How well do first-principles methods describe C4H3FN2O2 (P21/c)?

### Volume
| source | value | notes |
|---|---|---|
| measured | 9.81 Å³/atom | 150 K, diffraction |
| r2SCAN+rVV10 | 9.26 Å³/atom | calculated |